DFT results

Q: What does DFT (r2SCAN) give for MnFe6Al3 (P21/m)?
A: The volume is 12.5 A^3/atom.

Q: What does DFT (r2SCAN) give for Zr4N5 (R-3m)?
A: The volume is 12.3 A^3/atom.

Q: What does DFT (r2SCAN) give for ordered Cu2Se2.5S0.5 (Pmmn)?
A: The volume is 19.3 A^3/atom.

Q: What does PBE0 give for Rb2AcF5 (Cmcm)?
A: The volume is 20.3 A^3/atom.

Q: What does DFT (r2SCAN) give for Cs2SrTaO4F (P4/nmm)?
A: The volume is 24.1 A^3/atom.

Q: What does DFT (r2SCAN) give for ZrTaN (P4/mmm)?
A: The volume is 14.2 A^3/atom.

Task: estimate the r2SCANh result for Cu14Hg6CdIn13BS35 (P1).
Answer: volume 21.6 A^3/atom

Task: estimate the r2SCAN+rVV10 result for Sc4GeSi2Te (Cmcm).
Answer: volume 20.0 A^3/atom

Q: What does DFT (r2SCAN) give for Hf2TaO5N (P21/c)?
A: The volume is 11.3 A^3/atom.

Task: estimate the DFT (r2SCAN) result for Ra6Pt2Se (C2/m).
Answer: volume 51.7 A^3/atom

Q: What does hybrid DFT (HSE06) give for BaZnO2 (Cmcm)?
A: The volume is 15.5 A^3/atom.
In the lab, BaZnO2 (P3121) shows a volume of 17.00 Å³/atom (diffraction).

Task: estimate the r2SCAN+rVV10 result for CsTa4Te8 (P-6m2).
Answer: volume 36.0 A^3/atom

Q: What does DFT (r2SCAN) give for Nb4N5 (I4/m)?
A: The volume is 11.2 A^3/atom.
In the lab, Nb4N5 (I4/m) shows a volume of 11.28 Å³/atom (diffraction).

Task: estimate the r2SCAN+U result for double perovskite Sr2NiIrO6 (P21/c).
Answer: volume 12.2 A^3/atom

Q: What does HSEsol give for Ta4C3N (Pm-3m)?
A: The volume is 10.7 A^3/atom.

Q: What does DFT (r2SCAN) give for Pt8Ag14F (P2/m)?
A: The volume is 16.3 A^3/atom.